Calculated properties

With GGA-PBEsol, we obtain for MoLuN3 (Ama2) a static dielectric constant of 26. With r2SCAN meta-GGA, we obtain for Bi2ScSbS6 (P1) (-2.4% uniaxial deformation along [001]) a static dielectric constant of 31. With r2SCAN meta-GGA, we obtain for InCd2NaSe3S (Cm) a static dielectric constant of 9. With r2SCAN meta-GGA, we obtain for Cu2SrO2 (I41/amd) (+2% uniaxial deformation along [001]) a static dielectric constant of 13. Calculations on Ca3AlGa2Si2NbO14 (C2) (+1% strain along the [100] axis, no transverse cell relaxation) with r2SCAN meta-GGA yield a static dielectric constant of 20. Calculations on RbInO2 (R-3m) with GGA-PBEsol yield a static dielectric constant of 11. Calculations on ordered SrZn0.5Cd0.5OTe (Cm) with GGA-PBEsol yield a static dielectric constant of 13. With PBEsol+D3(BJ), we obtain for BeZn3Te4 (P-43m) (+1.5% biaxial strain in the (111) plane, other dimensions held) a static dielectric constant of 11. With r2SCAN meta-GGA, we obtain for Ac3K2CsTe6 (C2/m) a static dielectric constant of 11. Calculations on HfBi2SrO6 (R3) with GGA-PBEsol yield a static dielectric constant of 38. With r2SCAN meta-GGA, we obtain for BiYCd2O6 (R3) a static dielectric constant of 16. Calculations on InAl3Sb4 (I-42m) (-1% biaxial strain in the (100) plane) with GGA-PBEsol (remark: doubtful) yield a static dielectric constant of 14. Calculations on zinc-blende strontium oxide with GGA-PBEsol yield a static dielectric constant of 7. Experimentally, SrO (Fm-3m) has a static permittivity of 13.3 (273 K, dielectric measurement at 2 MHz). Calculations on AgYF4 (P4/mmm) with GGA-PBEsol yield a static dielectric constant of 9. With r2SCAN meta-GGA, we obtain for Pb2CdS2Se (Cm) (+3% biaxial strain in the (001) plane, other dimensions held) a static dielectric constant of 33. With DFT-LDA, we obtain for PdCs2H6 (Fm-3m) a static dielectric constant of 6. Calculations on MgNb2O6 (magnesium niobate) (P21/c) with GGA-PBEsol yield a static dielectric constant of 24. In the lab, MgNb2O6 (Pbcn) shows a static permittivity of 21.4 (ceramic, microwave frequency). With r2SCAN meta-GGA, we obtain for ordered Ga0.8Al0.2P0.6As0.4 (R3m) (biaxially strained by -1.5% in the (10-10) plane) a static dielectric constant of 11. With GGA-PBEsol, we obtain for Pd2K4S5O (Cm) (remark: doubtful) a static dielectric constant of 19. Calculations on orthorhombic lanthanum lutetium oxide (-1% uniaxial deformation along [100]) with GGA-PBEsol yield a static dielectric constant of 35. Measurements on unstrained LaLuO3 (perovskite, Pnma) find a static permittivity of 22 (single crystal). With r2SCAN meta-GGA, we obtain for Be7CdS5Se3 (P3m1) a static dielectric constant of 8. Calculations on LaInRb2S4 (P2/m) with GGA-PBEsol (remark: doubtful) yield a static dielectric constant of 16. With GGA-PBEsol, we obtain for SrSb2SnO6 (R3) (+4.5% strain along the [0001] axis, no transverse cell relaxation) a static dielectric constant of 8. Calculations on InCuMg2S4 (I-42m) with r2SCAN+D3(BJ)-ATM yield a static dielectric constant of 8.